Simulation summary

According to SevenNet-0 (machine-learned potential), tetrataenite (NiFe) has a mean atomic volume of 11.3 A^3/atom. When it is measured, the volume is 11.49 Å³/atom (diffraction).